crystal  symmetry  theory  remark  calculated band gap [eV]  measured
K4ZnW3O12  P-1, No. 2  HSE06  -  6.09  -
Mg4ZnSe5  P2_1, No. 4  HSE06  -  3.46  -
Pd5InAl2  I4/mmm  r²SCAN  -  0.00  -
Cd4GeS6  Cc  HSE06  -  2.43  band gap = 2.52 eV
ZrRh6Zn  P4/mmm, No. 123  r²SCAN  -  0.00  -
Ag2TeO3  P2_1/c, No. 14  DD-r²SCANH with spin-orbit coupling  -  3.61  -
RuSi4P4  P1  HSE06  -  2.24  optical gap = 1.9 eV (at an unstated temperature, by diffuse reflectance)
Cu2MgSiSe4  I-42m, No. 121  HSE06  -  2.01  -
Ga4AlSb5  Imm2  HSE06  -  1.11  Al0.2Ga0.8Sb (alloy, F-43m): band gap = 0.94 eV (300 K, cast ingot, p-type 8.6e17 to 2.8e18 cm-3, optical)
Cu3In3SiSe8  P-4, No. 81  HSE06  -  1.47  -
Dy2TeSe2  Immm, No. 71  HSE06  4f levels left out  2.14  -
PbPd3O6  Cmmm, No. 65  HSE06  -  0.00  -
Ba3Te2O9  R-3c  DD-r²SCANH with spin-orbit coupling  -  5.94  -
RbY(SeO3)2  Pnma, No. 62  HSE06  -  5.74  -
CaCoSi2O6 pyroxene  -  r²SCAN+U  -  3.65  -
SrCu4As2  R-3m  r²SCAN+rVV10  -  0.00  -
Y2HgO4  Fd-3m, No. 227  r²SCANh  -  2.59  -
Ag2W2O7  P-1  DD-RSH-CAM with spin-orbit coupling  -  3.79  -
Zr2Co2In  P4/mbm, No. 127  revTPSS  -  0.00  -
Cu4HfTe4  I-42m, No. 121  HSE06  -  2.08  -
CoNi3Ga  R-3m, No. 166  r²SCAN  -  0.00  -
Sr3Y2Ge3O12  Ia-3d  HSE06  -  5.05  -
InAsSe  P-1  r²SCAN+rVV10  -  0.00  -
AlAsO4  P3_121, No. 152  G0W0 with spin-orbit coupling  -  8.01  -